Compound, Symmetry, Case, Functional, Remark, Result, observed
triclinic ordered Nb0.5Ta0.5VSe4, "P-1, triclinic", -, PET-OMat-S (machine-learned potential), -, E_f -0.6 eV atom⁻¹, -
monoclinic ZnCd2Cl6, "C2/m, monoclinic", "isolated sheet, 1-layer slab", HSE06@PBE, -, CBM depth below vacuum 3.5 eV, -
WMoO6, P4mm, "neutral Mo-on-W antisite, 32-atom cell, from the pure elements", DFT (LDA), doubtful: it includes the strain energy of another functional's geometry, E_f 1.0 eV, -
Sc2GaN3, I4/mmm, "(001) surface, 13.2 Å film", DFT (r2SCAN), -, CBM depth below vacuum 2.9 eV, -
Sn2Ge3Si3, P3m1, "Mn substituting for Si (site 3 of 3), 1 in 12", DFT (LDA), -, substitution energy E_sub 1.9 eV, -
VNbN2, P3m1, "(11-20) surface, 9.3 Å film", DFT-PBE, -, surface energy σ 1.4 J m⁻², -
orthorhombic TiGeO4, "Pmn2_1, orthorhombic", "(100)-oriented surface, film 8.7 angstroms in thickness", MACE-MPA-0 (machine-learned potential), -, surface energy σ 1.3 J m⁻², -
BiSbTe3, R3m, "sheet, 2 layers", HSE06@PBE, doubtful, VBM depth below vacuum 4.8 eV, -
rock-salt LiCl, Fm-3m, -, DFT (LDA), -, theoretical bandgap 6.6 eV, band gap 9.4 eV
monoclinic GaCuI4, "C2/m, monoclinic", "isolated sheet, 2-layer", PBE+D3(BJ), -, mean nearest-neighbour distance 2.756 Å; thickness t measured between outermost atomic centres 10.14 Å; avg. interlayer spacing 6.636 Å, -
hexagonal SnVH, "P-6m2, hexagonal", "(11-20)-oriented surface, film 4.9 angstroms in thickness", MACE-MPA-0 (machine-learned potential), -, surface energy σ 1.0 J m⁻², -
Bi3Te2Se, P3m1, -, PBE+D3, -, isotropic shear modulus μ (Hill approximation) 21.82 GPa; VRH Young's modulus 54.26 GPa; C11 76.45 GPa; C12 21.03 GPa, -